First-principles data

Task: estimate the r²SCAN+rVV10 result for calcite-type iron borate.
Answer: volume per atom 8.9 Å^3/atom
In the lab, FeBO3 (R-3c) shows a volume of 8.95 Å³/atom (diffraction).

Q: What does B3LYP give for γ'-Bi₂MoO₆ (remark: it relaxed far from the starting structure)?
A: The ΔHf is -1.69 eV/atom.

Task: estimate the G0W0 from r²SCAN, plus r²SCAN's shift by spin-orbit coupling result for Cs2HgSe2 (Pbam) (on the r2SCAN+rVV10 structure).
Answer: theoretical Eg (direct) 3.74 eV
Experimentally, it has a band gap of 2.9 eV (powder, diffuse reflectance).

Task: estimate the PET-OMATPES (a learned potential that was trained on r²SCAN), at its own relaxed structure and not DFT's result for cubic sodium tungstate.
Answer: ΔHf -2.31 eV/atom
Experiment gives Na2WO4 (Fd-3m) a formation enthalpy of -1547 kJ/mol (cubic, 298 K).

Task: estimate the BLYP result for LuCo₃ (R3̄m, #166).
Answer: volume per atom 14.6 Å^3/atom

Task: estimate the optB86b-vdW result for zirconium trichloride (P6₃/mcm, #193).
Answer: cell parameter a 6.345 Å and c-axis lattice parameter 6.021 Å
In the lab, ZrCl3 (P63/mcm) shows a = 6.384, c = 6.134 Å (powder, Guinier X-ray diffraction).

Task: estimate the PBE0 result for Sr2ZnSn2OS6 (P-421m).
Answer: ΔHf -1.35 eV/atom

Q: What does HSE06 give for YAG (Y3Al5O12) (Ia-3d)?
A: The volume per atom is 10.8 Å^3/atom.
Measurements on it find a volume of 10.82 Å³/atom (296 K, diffraction).

Q: What does PBE give for Heusler Ni₂TiIn?
A: The ΔHf is -0.34 eV/atom.
As measured, Ni2TiIn (Fm-3m) has a formation enthalpy of -0.295 eV per atom (by high-temperature direct reaction calorimetry).

Q: What does CAM-B3LYP give for Rb(H₂SeO₃)(HSeO₃) (P2₁2₁2₁, #19) (r2SCAN-optimized structure)?
A: The theoretical Eg (direct) is 8.90 eV.
When Rb(H2SeO3)(HSeO3) (P212121) is measured, the optical gap is 4.84 eV (single crystal, 293 K, optical absorption edge).

Task: estimate the revTPSS result for AlBr3 (P21/c) (remark: it relaxed far from the starting structure).
Answer: volume per atom 52.8 Å^3/atom
In experiments on it, the volume is 34.16 Å³/atom (293 K, diffraction).

Q: What does PBE0 give for delafossite CuGaO2 (R-3m)?
A: The ΔHf is -1.44 eV/atom.

Q: What does HSEsol give for tetragonal cesium superoxide?
A: The spin moment of oxygen is 0.30 μB.

Task: estimate the LDA result for spinel cadmium chromium selenide (Fd3̄m, #227).
Answer: bulk modulus B 83 GPa
When CdCr2Se4 (Fd-3m) is measured, the bulk modulus is 81 GPa (powder, 300 K, synchrotron XRD in helium).

Task: estimate the optB86b-vdW result for AlB2-type zirconium diboride.
Answer: volume per atom 10.2 Å^3/atom
In experiments on it, the volume is 10.18 Å³/atom (diffraction).

Task: estimate the BEEF-vdW result for calcium zinc oxysulfide (P6₃mc, #186).
Answer: cell parameter a 3.791 Å and c-axis lattice parameter 11.577 Å
Experiment gives it a = 3.755 Å (hexagonal).